Relaxed structures from a DFT study of Au on W's site in WO3 (P21/c)

They can include metastable forms and reference structures, such as a clean host or a free molecule. Learned potentials proposed many of the starting structures, and made any amorphous part.

A periodic cell (AuO48W15, charge -3), relaxed in r2SCAN with forces of up to 0.27 eV/Å left:
64
Lattice="0 -10.3897 0 10.5708 0 0.0118 5.0934 -5.1948 7.7434" pbc="T T T"
O 3.806 -6.964 0.02
O 9.392 -6.959 0.038
O 3.983 -1.627 0.023
O 9.265 -1.649 0.02
O 6.608 -3.546 0.084
O 2.435 -10.636 1.566
O 10.275 -10.223 1.59
O 7.74 -5.406 1.644
O 5.025 -5.046 1.647
O 7.704 -10.613 1.695
O 5.059 -10.197 1.704
W 6.594 -9.173 1.656
O 2.425 -5.409 1.686
O 10.346 -5.016 1.693
W 1.308 -3.975 1.653
W 6.555 -3.897 1.928
Au 11.845 -9.097 1.979
O 5.484 -7.607 2.128
W 3.827 -11.66 2.196
W 9.321 -11.676 2.202
O 8.05 -8.007 2.165
W 3.983 -6.558 2.209
W 9.191 -6.519 2.208
O 2.771 -2.817 2.188
O 8.083 -2.75 2.228
O 5.382 -2.395 2.211
O 10.756 -2.439 2.168
O 2.835 -7.964 2.341
O 10.671 -7.578 2.371
O 6.514 -4.313 3.744
O 6.521 -9.427 3.811
O 11.806 -4.233 3.826
O 9.329 -11.284 3.922
O 3.766 -11.241 3.906
O 3.98 -6.124 3.927
O 9.078 -6.105 3.921
O 11.81 -9.817 4.323
O 4.843 -13.174 5.291
O 7.669 -12.763 5.253
W 6.482 -9.041 5.527
O 7.602 -7.61 5.543
W 11.769 -3.833 5.54
O 10.226 -13.21 5.574
O 12.867 -12.772 5.569
O 4.948 -8.02 5.557
O 10.191 -7.996 5.569
O 12.919 -7.611 5.567
W 6.422 -14.038 5.682
W 11.722 -8.969 5.833
O 5.38 -10.619 6.018
O 7.946 -10.235 6.023
O 10.641 -5.394 6.027
O 13.248 -5.018 6.023
W 9.133 -11.655 6.094
W 14.418 -11.615 6.104
W 9.099 -6.382 6.063
W 14.458 -6.423 6.058
O 5.348 -5.365 6.081
O 7.951 -5.004 6.061
O 13.308 -10.234 6.332
O 10.568 -10.623 6.36
O 6.41 -13.608 7.353
O 11.723 -13.999 7.673
O 6.436 -8.797 7.671

A periodic cell (AuO48W15, charge -1), relaxed in r2SCAN with forces of up to 0.42 eV/Å left:
64
Lattice="0 -10.3897 0 10.5708 0 0.0118 5.0934 -5.1948 7.7434" pbc="T T T"
O 4.014 -6.772 0.044
O 9.257 -6.784 0.046
O 4.013 -1.652 0.031
O 9.239 -1.647 0.03
O 2.364 -10.7 1.512
O 10.213 -10.145 1.581
O 7.69 -10.585 1.684
O 5.022 -10.166 1.685
W 6.551 -9.174 1.655
O 2.412 -5.406 1.685
O 10.3 -4.961 1.709
W 1.277 -3.993 1.652
W 6.56 -3.859 1.748
Au 1.284 -9.095 1.825
O 7.688 -5.35 1.751
O 5.033 -4.967 1.775
W 3.834 -11.705 2.167
W 9.306 -11.691 2.175
O 2.891 -8.005 2.164
O 8.078 -7.992 2.166
O 5.515 -7.557 2.179
O 10.747 -7.496 2.207
W 3.997 -6.547 2.205
W 9.18 -6.539 2.209
O 2.788 -2.823 2.18
O 8.074 -2.755 2.183
O 5.424 -2.357 2.2
O 10.769 -2.379 2.168
O 11.805 -9.477 3.838
O 6.515 -9.407 3.816
O 11.791 -4.22 3.826
O 3.813 -11.302 3.881
O 9.222 -11.347 3.903
O 3.894 -6.178 3.933
O 9.144 -6.165 3.936
O 6.521 -4.174 3.951
O 4.865 -13.182 5.539
O 12.861 -12.77 5.549
W 6.465 -8.999 5.527
W 11.747 -3.804 5.534
O 10.189 -13.22 5.571
O 7.601 -12.741 5.579
W 11.732 -9.013 5.562
O 4.91 -8.022 5.556
O 10.195 -8.035 5.556
O 7.589 -7.585 5.554
O 12.859 -7.601 5.571
W 6.434 -14.15 5.692
O 5.366 -10.599 6.026
O 7.981 -10.189 6.028
O 10.662 -5.413 6.042
O 13.247 -5.009 6.038
W 9.134 -11.61 6.068
W 14.421 -11.598 6.076
O 10.666 -10.606 6.053
O 13.246 -10.193 6.071
W 9.136 -6.396 6.071
W 14.422 -6.413 6.068
O 5.351 -5.407 6.085
O 7.982 -5.013 6.086
O 6.42 -13.87 7.648
O 11.698 -13.969 7.682
O 6.416 -8.792 7.678
O 11.671 -8.766 7.737

A periodic cell (AuO48W15, charge +1), relaxed in r2SCAN with forces of up to 0.32 eV/Å left:
64
Lattice="0 -10.3897 0 10.5708 0 0.0118 5.0934 -5.1948 7.7434" pbc="T T T"
O 4.076 -1.575 0.034
O 9.182 -1.62 0.041
O 3.893 -6.822 0.101
O 9.402 -6.839 0.069
O 2.061 -9.331 0.217
O 2.171 -10.522 0.991
O 7.711 -5.398 1.572
W 1.227 -3.919 1.648
O 7.615 -10.571 1.702
O 4.927 -10.112 1.688
O 10.134 -10.078 1.651
W 6.51 -9.113 1.657
O 2.435 -5.287 1.737
O 5.048 -4.962 1.698
O 10.299 -4.965 1.74
W 6.632 -3.969 1.656
Au 11.798 -9.094 2.033
O 2.682 -2.579 2.026
O 8.082 -7.982 2.114
W 4.036 -11.753 2.177
W 9.216 -11.649 2.217
O 5.479 -7.531 2.164
W 9.221 -6.562 2.216
W 3.942 -6.506 2.242
O 8.015 -2.769 2.174
O 10.676 -2.351 2.167
O 5.447 -2.398 2.302
O 2.828 -7.955 2.386
O 10.784 -7.462 2.468
O 6.489 -9.367 3.799
O 6.525 -4.303 3.783
O 11.813 -4.107 3.805
O 9.134 -11.367 3.945
O 3.792 -11.324 3.869
O 3.963 -6.073 3.949
O 9.03 -6.138 3.907
O 11.675 -9.663 3.966
W 6.431 -8.991 5.516
O 12.884 -7.646 5.498
W 6.472 -3.913 5.473
W 11.721 -3.775 5.524
O 4.938 -13.251 5.594
O 10.18 -13.184 5.575
O 12.893 -12.787 5.608
O 4.904 -7.982 5.551
O 10.214 -8.022 5.557
O 7.614 -7.631 5.592
O 7.558 -12.88 5.659
W 11.774 -9.047 5.65
O 5.336 -10.6 5.972
O 7.899 -10.25 6.045
W 9.183 -6.461 6.04
O 10.641 -5.393 5.96
O 7.952 -5.079 5.977
O 13.21 -5.027 6.03
W 14.45 -11.657 6.097
W 9.096 -11.609 6.138
O 13.23 -10.25 6.148
W 14.403 -6.392 6.091
O 10.587 -10.594 6.197
O 5.355 -5.378 6.167
O 11.644 -13.97 7.681
O 6.338 -8.803 7.665
O 11.676 -8.684 7.694

A periodic cell (AuO48W15, charge +1, atomic moments summing to 1.8 μB), relaxed in r2SCAN with forces of up to 0.60 eV/Å left:
64
Lattice="0 -10.3897 0 10.5708 0 0.0118 5.0934 -5.1948 7.7434" pbc="T T T"
O 4.128 -1.611 0.037
O 9.163 -1.632 0.02
O 9.481 -6.903 0.109
O 3.872 -6.82 0.07
O 2.981 -9.458 0.318
O 2.431 -10.3 1.158
O 7.705 -5.395 1.471
O 10.183 -10.123 1.616
O 5.049 -4.962 1.646
W 1.188 -3.875 1.641
W 6.648 -3.937 1.617
O 7.597 -10.563 1.668
W 6.494 -9.091 1.665
O 2.433 -5.206 1.691
O 4.95 -10.19 1.785
O 10.285 -4.985 1.78
Au 11.723 -8.949 1.932
O 2.639 -2.544 1.994
O 7.984 -7.945 2.074
W 4.045 -11.794 2.244
W 9.201 -11.583 2.186
O 5.373 -7.574 2.171
W 9.151 -6.503 2.232
W 3.919 -6.43 2.221
O 7.99 -2.761 2.162
O 10.624 -2.365 2.171
O 2.687 -7.789 2.306
O 5.429 -2.47 2.383
O 10.607 -7.53 2.582
O 6.553 -4.405 3.725
O 6.498 -9.362 3.802
O 11.832 -4.069 3.805
O 3.769 -11.4 3.933
O 9.098 -11.306 3.913
O 8.917 -6.102 3.918
O 3.94 -6.008 3.934
O 11.852 -9.812 4.021
W 6.523 -3.978 5.403
O 10.164 -13.14 5.522
W 6.389 -8.992 5.516
O 10.248 -8.022 5.519
O 4.907 -7.935 5.504
O 12.921 -7.666 5.455
W 11.672 -3.769 5.525
O 4.956 -13.259 5.573
O 7.555 -12.908 5.612
W 11.891 -9.142 5.634
O 7.616 -7.656 5.622
O 12.883 -12.808 5.705
O 10.563 -5.363 5.908
O 5.307 -10.591 5.973
W 9.223 -6.586 6.035
O 7.85 -5.131 6.025
O 13.133 -5.045 6.05
W 14.497 -11.757 6.131
W 9.072 -11.583 6.116
O 7.847 -10.253 6.054
W 14.363 -6.372 6.076
O 10.549 -10.564 6.202
O 13.251 -10.286 6.246
O 5.297 -5.316 6.186
O 11.527 -13.995 7.681
O 6.249 -8.776 7.656
O 11.665 -8.627 7.679

A periodic cell (AuO48W15, charge -2, atomic moments summing to 1 μB), relaxed in r2SCAN with forces of up to 0.45 eV/Å left:
64
Lattice="0 -10.3897 0 10.5708 0 0.0118 5.0934 -5.1948 7.7434" pbc="T T T"
O 3.93 -6.881 0.041
O 9.279 -1.661 0.039
O 4.007 -1.62 0.042
O 9.328 -6.86 0.051
O 6.573 -3.547 0.083
O 2.386 -10.693 1.536
O 10.226 -10.188 1.6
O 7.691 -10.611 1.7
O 5.035 -10.17 1.726
W 6.584 -9.173 1.671
O 2.413 -5.422 1.688
O 7.705 -5.372 1.713
O 5.018 -4.999 1.743
O 10.32 -4.982 1.727
W 1.301 -3.981 1.668
Au 1.273 -9.11 1.869
W 6.542 -3.894 1.864
W 3.829 -11.674 2.194
W 9.316 -11.698 2.205
O 2.865 -8.008 2.233
O 8.067 -8.001 2.165
O 5.503 -7.576 2.167
W 3.978 -6.573 2.216
W 9.193 -6.526 2.217
O 2.796 -2.832 2.186
O 8.087 -2.752 2.229
O 5.403 -2.362 2.239
O 10.778 -2.41 2.183
O 10.706 -7.542 2.292
O 6.547 -9.42 3.829
O 11.829 -4.235 3.839
O 3.764 -11.261 3.91
O 9.287 -11.328 3.932
O 3.907 -6.182 3.94
O 9.111 -6.146 3.942
O 6.522 -4.221 3.874
O 11.809 -9.603 4.077
O 4.838 -13.17 5.408
O 7.612 -12.724 5.442
O 10.219 -13.235 5.595
O 12.856 -12.763 5.578
W 6.548 -9.064 5.55
O 4.937 -8.043 5.58
O 10.174 -8.024 5.589
O 7.588 -7.582 5.572
O 12.871 -7.597 5.619
W 11.832 -3.869 5.558
W 6.402 -14.079 5.682
W 11.705 -8.988 5.712
O 5.37 -10.611 6.026
O 7.985 -10.214 6.025
O 10.659 -5.413 6.034
O 13.268 -5.021 6.033
W 9.187 -11.7 6.074
W 14.407 -11.583 6.099
W 14.493 -6.488 6.064
W 9.11 -6.366 6.08
O 5.359 -5.401 6.057
O 7.977 -4.983 6.073
O 10.631 -10.619 6.224
O 13.264 -10.198 6.232
O 6.387 -13.807 7.49
O 11.71 -13.997 7.691
O 6.429 -8.803 7.689

A periodic cell (AuO48W15, atomic moments summing to 0.8 μB), relaxed in r2SCAN with forces of up to 0.18 eV/Å left:
64
Lattice="0 -10.3897 0 10.5708 0 0.0118 5.0934 -5.1948 7.7434" pbc="T T T"
O 1.375 -8.526 0.012
O 3.972 -6.815 0.033
O 9.228 -1.656 0.011
O 3.992 -1.636 0.023
O 9.227 -6.756 0.06
O 10.18 -10.115 1.542
O 2.362 -10.696 1.578
W 6.54 -9.172 1.644
W 1.274 -3.987 1.643
W 6.542 -3.854 1.641
O 7.701 -10.559 1.674
O 5.013 -10.157 1.682
O 2.42 -5.398 1.675
O 7.7 -5.315 1.718
O 5.045 -4.958 1.663
O 10.306 -4.954 1.71
Au 1.26 -9.095 1.886
O 5.45 -2.351 2.12
W 3.839 -11.715 2.178
W 9.292 -11.705 2.183
O 8.062 -7.961 2.183
O 5.509 -7.538 2.16
O 10.745 -7.472 2.227
W 3.987 -6.536 2.2
W 9.16 -6.525 2.216
O 2.806 -2.827 2.177
O 8.072 -2.738 2.164
O 10.783 -2.358 2.162
O 2.881 -7.988 2.261
O 11.736 -9.549 3.827
O 6.5 -9.405 3.811
O 6.472 -4.207 3.82
O 11.79 -4.219 3.824
O 3.879 -11.371 3.904
O 9.22 -11.343 3.906
O 3.947 -6.112 3.916
O 9.121 -6.138 3.941
O 7.605 -12.808 5.549
O 12.901 -12.797 5.544
W 6.451 -8.994 5.519
O 4.905 -8.01 5.535
O 7.59 -7.592 5.545
O 12.876 -7.614 5.475
W 6.502 -3.859 5.527
W 11.743 -3.796 5.528
O 10.203 -13.202 5.553
W 11.77 -9.023 5.558
O 10.208 -8.016 5.556
O 4.941 -13.233 5.697
O 5.357 -10.595 6.041
O 7.956 -10.215 6.022
O 13.244 -10.209 6.012
O 10.633 -5.395 6.047
O 13.23 -5.034 6.038
W 9.133 -11.6 6.069
W 14.444 -11.629 6.087
O 10.645 -10.59 6.082
W 9.159 -6.439 6.059
W 14.431 -6.399 6.064
O 5.366 -5.387 6.12
O 7.94 -5.012 6.084
O 11.721 -8.726 7.649
O 11.694 -13.96 7.675
O 6.412 -8.786 7.67

A periodic cell (AuO48W15, atomic moments summing to 0.8 μB), relaxed in r2SCAN with forces of up to 0.45 eV/Å left:
64
Lattice="0 -10.3897 0 10.5708 0 0.0118 5.0934 -5.1948 7.7434" pbc="T T T"
O 9.413 -6.935 0.018
O 6.586 -3.451 0.009
O 9.276 -1.619 0.047
O 3.847 -6.924 0.054
O 3.91 -1.422 0.078
O 1.993 -9.448 0.368
O 7.748 -5.484 1.482
O 7.703 -10.616 1.738
O 5.011 -10.182 1.719
W 6.544 -9.044 1.673
O 10.359 -5.077 1.679
O 5.09 -5.031 1.671
W 6.701 -4.09 1.691
W 1.2 -3.901 1.67
O 10.482 -10.422 1.795
O 2.463 -5.385 1.77
O 8.132 -8.078 2.11
O 5.527 -7.558 2.093
O 2.747 -2.654 2.052
W 4.107 -11.815 2.198
W 9.179 -11.653 2.224
Au 1.588 -9.483 2.244
W 9.353 -6.652 2.234
W 3.88 -6.519 2.24
O 8.082 -2.862 2.199
O 10.673 -2.541 2.203
O 5.503 -2.45 2.364
O 2.992 -8.086 2.458
O 10.808 -7.528 2.453
O 6.545 -4.403 3.718
O 6.529 -9.377 3.818
O 11.847 -4.206 3.824
O 3.78 -11.297 3.859
O 9.038 -6.174 3.914
O 3.992 -6.104 3.945
O 9.193 -11.375 3.958
O 11.763 -9.659 4.146
O 4.895 -13.198 5.373
O 7.578 -12.801 5.404
W 6.422 -3.775 5.358
W 6.509 -9.062 5.544
W 11.803 -3.854 5.539
O 10.222 -13.207 5.59
O 12.88 -12.78 5.576
O 4.94 -7.993 5.58
O 10.177 -7.982 5.641
O 7.599 -7.603 5.62
O 12.892 -7.601 5.574
W 11.717 -8.935 5.774
O 7.947 -4.955 5.935
O 5.34 -10.601 5.976
O 7.933 -10.257 6.022
O 10.623 -5.398 5.991
O 13.249 -5.039 6.026
W 9.175 -11.673 6.112
W 14.387 -11.595 6.094
W 14.51 -6.434 6.087
W 9.076 -6.348 6.054
O 5.384 -5.336 6.103
O 10.586 -10.591 6.285
O 13.245 -10.217 6.27
O 6.339 -13.743 7.52
O 11.699 -14.019 7.676
O 6.384 -8.821 7.68

A periodic cell (AuO48W15, charge +1, atomic moments summing to 1.7 μB), relaxed in r2SCAN with forces of up to 0.46 eV/Å left:
64
Lattice="0 -10.3897 0 10.5708 0 0.0118 5.0934 -5.1948 7.7434" pbc="T T T"
O 9.415 -6.88 0.036
O 6.599 -3.438 0.033
O 3.82 -6.95 0.068
O 9.241 -1.647 0.051
O 3.884 -1.391 0.101
O 2.078 -9.406 0.377
O 7.727 -5.461 1.512
O 5.031 -5.047 1.607
O 7.821 -10.552 1.708
O 10.691 -10.607 1.67
O 5.085 -10.198 1.721
W 6.579 -9.029 1.676
O 2.438 -5.396 1.748
O 10.347 -4.989 1.719
W 6.592 -4.139 1.685
W 1.267 -3.918 1.659
O 8.121 -8.018 2.123
O 5.504 -7.551 2.098
O 2.771 -2.674 2.059
W 4.126 -11.811 2.186
Au 1.601 -9.512 2.25
W 3.865 -6.578 2.25
W 9.361 -6.608 2.236
O 10.717 -2.425 2.159
W 9.095 -11.788 2.258
O 8.064 -2.872 2.287
O 10.806 -7.52 2.38
O 5.517 -2.458 2.367
O 2.957 -8.106 2.515
O 6.487 -4.413 3.71
O 3.774 -11.28 3.831
O 6.554 -9.375 3.802
O 11.834 -4.171 3.813
O 9.083 -6.168 3.929
O 3.98 -6.092 3.925
O 9.188 -11.358 3.951
O 11.689 -9.667 4.14
O 4.887 -13.181 5.397
O 7.574 -12.815 5.388
W 6.403 -3.775 5.358
W 6.545 -9.076 5.53
W 11.835 -3.863 5.538
O 10.225 -13.193 5.605
O 12.888 -12.775 5.578
O 4.948 -7.982 5.579
O 7.607 -7.603 5.609
O 12.883 -7.618 5.553
O 10.17 -7.969 5.688
W 11.703 -8.94 5.77
O 7.911 -4.968 5.924
O 5.319 -10.576 5.959
O 7.916 -10.273 6.017
O 10.6 -5.365 6.009
O 13.225 -5.054 6.007
W 9.184 -11.705 6.127
W 14.382 -11.577 6.102
W 14.515 -6.472 6.095
W 9.071 -6.332 6.066
O 5.347 -5.329 6.11
O 10.56 -10.583 6.316
O 13.217 -10.213 6.262
O 6.339 -13.78 7.532
O 11.719 -13.991 7.686
O 6.409 -8.825 7.677

A periodic cell (AuO48W15, charge +1), relaxed in r2SCAN with forces of up to 0.21 eV/Å left:
64
Lattice="0 -10.3897 0 10.5708 0 0.0118 5.0934 -5.1948 7.7434" pbc="T T T"
O 3.878 -6.935 0.085
O 9.323 -1.585 0.06
O 3.916 -1.428 0.089
O 1.947 -9.147 0.378
O 7.756 -5.46 1.466
O 5.023 -10.177 1.719
W 6.531 -9.035 1.678
O 5.098 -5.017 1.667
O 10.351 -5.041 1.701
W 6.682 -4.085 1.662
W 1.201 -3.89 1.673
O 7.73 -10.595 1.753
O 10.49 -10.373 1.779
O 2.466 -5.409 1.775
O 8.135 -8.054 2.112
O 5.531 -7.544 2.106
O 2.805 -2.702 2.059
W 4.13 -11.835 2.187
W 9.159 -11.67 2.231
Au 1.55 -9.417 2.228
W 9.331 -6.631 2.245
O 8.127 -2.846 2.171
O 10.729 -2.49 2.193
W 3.867 -6.516 2.252
O 5.559 -2.431 2.362
O 3.003 -8.09 2.532
O 10.818 -7.471 2.45
O 6.611 -4.379 3.69
O 3.775 -11.292 3.834
O 6.548 -9.377 3.82
O 11.862 -4.207 3.827
O 9.014 -6.157 3.927
O 9.211 -11.389 3.963
O 3.989 -6.093 3.958
O 11.762 -9.668 4.116
O 4.887 -13.19 5.314
W 6.404 -3.773 5.327
O 7.561 -12.811 5.514
O 10.221 -13.221 5.612
O 12.88 -12.786 5.583
W 6.589 -9.127 5.555
O 4.951 -8 5.604
O 10.178 -7.974 5.63
O 7.6 -7.608 5.626
O 12.89 -7.615 5.566
W 11.868 -3.907 5.552
W 11.689 -8.949 5.766
O 5.338 -10.599 5.952
O 7.96 -10.273 6.012
O 10.591 -5.384 5.987
O 5.365 -5.342 6.028
O 13.241 -5.06 6.03
O 7.886 -4.963 6.006
W 9.227 -11.75 6.125
W 14.38 -11.586 6.078
W 14.516 -6.529 6.071
W 9.05 -6.337 6.064
O 13.235 -10.213 6.249
O 10.595 -10.594 6.281
O 5.958 -14.092 7.485
O 11.701 -14.017 7.684
O 14.528 -12.112 7.745
O 6.4 -8.84 7.681
O 11.681 -8.627 7.731

A periodic cell (AuO48W15, atomic moments summing to 0.8 μB), relaxed in r2SCAN with forces of up to 0.19 eV/Å left:
64
Lattice="0 -10.3897 0 10.5708 0 0.0118 5.0934 -5.1948 7.7434" pbc="T T T"
O 1.323 -8.522 0.042
O 9.256 -1.664 0.04
O 3.991 -1.639 0.043
O 4.016 -6.819 0.064
O 9.241 -6.767 0.09
O 2.365 -10.69 1.569
O 10.184 -10.124 1.611
O 7.703 -10.582 1.708
O 5.017 -10.166 1.712
W 6.547 -9.186 1.673
O 2.423 -5.415 1.711
O 7.686 -5.332 1.726
O 5.037 -4.965 1.72
O 10.304 -4.964 1.742
W 1.278 -4.004 1.671
W 6.546 -3.854 1.669
Au 1.263 -9.094 1.919
W 3.832 -11.717 2.201
W 9.299 -11.712 2.203
O 8.068 -7.976 2.203
O 5.519 -7.556 2.185
W 4.001 -6.544 2.225
W 9.156 -6.531 2.243
O 2.799 -2.83 2.197
O 8.071 -2.759 2.158
O 5.439 -2.357 2.155
O 10.781 -2.377 2.177
O 2.889 -7.999 2.259
O 10.741 -7.479 2.298
O 6.524 -9.424 3.837
O 6.488 -4.19 3.846
O 3.845 -11.357 3.924
O 9.216 -11.398 3.934
O 11.777 -9.549 3.861
O 3.954 -6.154 3.949
O 11.813 -4.234 3.851
O 9.083 -6.124 3.964
O 10.19 -8.013 5.542
O 12.872 -7.612 5.531
O 10.223 -13.238 5.618
O 7.592 -12.813 5.621
O 12.893 -12.794 5.574
W 6.565 -9.092 5.559
W 11.713 -8.987 5.584
O 4.934 -8.041 5.597
O 7.591 -7.598 5.575
W 11.854 -3.89 5.569
W 6.44 -3.827 5.551
O 4.907 -13.239 5.678
O 5.357 -10.619 6.046
O 7.981 -10.246 6.011
O 13.256 -5.057 6.028
W 9.218 -11.719 6.082
W 14.396 -11.585 6.119
O 10.656 -10.602 6.081
O 13.243 -10.189 6.085
W 14.513 -6.517 6.074
W 9.104 -6.385 6.09
O 5.38 -5.402 6.13
O 10.628 -5.411 6.054
O 7.931 -4.99 6.154
O 11.714 -13.99 7.701
O 6.427 -8.824 7.695
O 11.674 -8.731 7.672

A periodic cell (AuO120W39, charge -3), relaxed in r2SCAN with forces of up to 0.11 eV/Å left:
160
Lattice="5.0934 -10.3897 7.7434 -10.3788 -5.1948 -7.7494 5.4774 -10.3897 -7.7316" pbc="T T T"
Au -3.627 -14.329 -13.504
O -6.363 -11.322 -11.572
O -1.052 -16.534 -11.547
O -3.664 -15.005 -11.154
W 1.549 -14.184 -9.961
O 0.021 -18.405 -9.948
O -2.574 -17.97 -9.919
O -5.287 -13.182 -9.908
O 0.022 -13.193 -9.92
O -2.568 -12.783 -9.937
W -3.744 -14.162 -9.644
O -2.227 -10.185 -9.452
W -1.058 -22.005 -9.446
O -2.234 -20.592 -9.413
W -1.044 -16.776 -9.365
O 0.499 -15.809 -9.437
W -6.357 -11.61 -9.421
W -1.084 -11.592 -9.425
O -4.845 -10.587 -9.437
O -7.53 -10.197 -9.427
O -2.145 -15.388 -9.171
O -4.901 -15.795 -9.115
O 1.517 -19.16 -7.797
O 1.529 -13.951 -7.813
O -3.792 -8.742 -7.823
O -1.078 -22.446 -7.742
O -1.02 -17.309 -7.685
O -3.76 -13.902 -7.659
O -6.432 -12.021 -7.714
O -1.147 -11.992 -7.717
O 4.167 -12 -7.721
O -6.433 -6.816 -7.732
O 2.609 -20.984 -6.056
O -0.065 -20.579 -6.078
W 1.455 -19.562 -6.087
O -2.631 -15.803 -6.11
O 2.62 -15.755 -6.052
O -0.03 -15.381 -6.059
W 1.499 -14.283 -6.083
O -2.685 -10.52 -6.051
O -5.374 -10.186 -6.109
O 5.137 -10.193 -6.08
O -0.075 -10.147 -6.121
W 1.449 -9.173 -6.1
W -3.905 -9.105 -6.1
O -7.968 -5.492 -6.076
O -5.345 -5.002 -6.069
O 5.208 -15.369 -6.049
O 2.587 -10.58 -6.027
W -3.852 -14.468 -5.86
O -2.299 -18.354 -5.564
O 2.978 -18.377 -5.567
W -1.11 -16.94 -5.56
O 2.959 -13.141 -5.582
O 0.338 -12.759 -5.624
W -6.454 -11.772 -5.556
W -1.21 -11.733 -5.565
O 2.956 -7.961 -5.568
O -2.318 -7.95 -5.571
O -4.935 -7.578 -5.6
O 0.37 -7.571 -5.58
O 3.044 -23.591 -5.464
W -1.155 -22.161 -5.531
O 0.401 -17.993 -5.537
W 4.109 -16.942 -5.545
O -2.319 -13.135 -5.52
O -4.966 -12.777 -5.536
O 5.655 -12.794 -5.537
W 4.207 -11.678 -5.512
O -7.579 -8.055 -5.534
W -1.155 -6.567 -5.547
W -6.563 -6.524 -5.539
O 0.339 -23.149 -5.438
O -3.877 -14.648 -4.028
O 1.408 -19.824 -3.924
O 1.4 -14.61 -3.939
O 6.696 -14.612 -3.898
O -6.558 -11.276 -3.868
O -1.139 -11.272 -3.866
O -3.889 -9.411 -3.95
O 1.387 -9.409 -3.933
O -3.906 -4.217 -3.939
O 4.119 -21.72 -3.84
O 4.074 -16.559 -3.827
O -1.191 -16.544 -3.848
O 4.135 -11.355 -3.777
O -1.195 -6.161 -3.832
O -2.712 -12.744 -2.473
O -5.525 -13.155 -2.412
W 1.334 -19.378 -2.221
W 6.632 -19.401 -2.211
O -0.186 -18.386 -2.219
O 5.099 -18.393 -2.175
O -2.778 -17.988 -2.228
O 2.501 -17.985 -2.206
O 7.769 -17.981 -2.205
W 1.35 -14.197 -2.231
W 6.664 -14.186 -2.194
O -0.172 -13.197 -2.207
O 5.126 -13.182 -2.151
O 2.502 -12.818 -2.228
W -3.941 -8.998 -2.243
W 1.347 -9.023 -2.219
O -0.177 -8.007 -2.18
O -2.775 -7.6 -2.214
O 2.499 -7.611 -2.198
W 1.364 -3.809 -2.219
O -0.166 -2.796 -2.205
O -2.769 -2.409 -2.225
W -3.943 -14.049 -2.033
O -2.419 -15.378 -1.75
O 5.551 -20.981 -1.684
O 8.146 -20.59 -1.72
W -1.276 -16.766 -1.69
W 4.035 -16.794 -1.673
O 0.268 -15.798 -1.696
O 5.547 -15.78 -1.684
O -5.028 -15.744 -1.725
O 2.868 -15.403 -1.706
W -1.281 -11.607 -1.724
O -5.02 -10.599 -1.723
O 0.254 -10.597 -1.686
O -2.428 -10.2 -1.717
O 2.839 -10.227 -1.706
W -1.255 -6.405 -1.684
O 0.266 -5.398 -1.693
O -2.406 -5.002 -1.717
W 4.033 -11.614 -1.613
O -3.935 -13.611 -0.373
O 6.634 -19.148 -0.068
O 1.323 -13.969 -0.068
O 1.326 -8.761 -0.06
O 1.307 -3.538 -0.058
O 3.971 -17.198 0.038
O 6.613 -13.935 -0.048
O -1.382 -12.047 -0.019
O -1.325 -6.809 0.027
O 3.827 -12.124 0.066
W 1.244 -14.37 1.645
O -0.278 -10.174 1.639
O 4.99 -10.233 1.614
W 1.245 -9.165 1.65
O 2.383 -5.401 1.632
W 1.27 -3.974 1.648
O 7.717 -15.761 1.651
O 2.44 -15.749 1.678
O 5.049 -15.368 1.679
W 6.572 -14.352 1.661
O 2.399 -10.573 1.693
O 0.199 -12.757 2.114
O 0.159 -7.574 2.147
O 2.759 -13.191 2.235
O 5.451 -12.783 2.175
W -1.355 -11.775 2.184
W 3.913 -11.793 2.194
O 2.752 -7.975 2.192
O 6.513 -14.622 3.817
O 1.182 -9.412 3.806
O 3.885 -11.347 3.896
W 3.868 -11.582 6.053
